Simulation summary

Formula  Space group  System  Functional  Bulk modulus [GPa]  observed
LaSi₂TaO₈  I-4m2, tetragonal  -  SevenNet-0+D3(BJ) (machine-learned potential)  191  -
Ca2MnVO6  P4/mmm  -  SevenNet-0 (machine-learned potential)  133  -
ordered W₀.₂₅Mo₀.₇₅N  C2/m, monoclinic  -  DFT (PBE)  356  -
B2 NiSi  -  -  DFT (PBEsol)  192  NiSi (Pnma): bulk modulus 165 GPa (powder, 300 K, synchrotron X-ray diffraction in a diamond anvil cell)
HfZrMoN₃  I4mm, tetragonal  -  MACE-MPA-0 (machine-learned potential)  289  -
layered hexagonal AlN  -  started as P63/mmc  DFT (PBEsol)  214  AlN (P63mc): bulk modulus 201 GPa (ceramic, hot pressed, 1% porosity)
rock-salt MgO  -  -  DFT (PBE)  153  bulk modulus 159.9 GPa (isothermal, acoustic)
LiInOTe  Pmm2  -  DFT (PBEsol)  36  -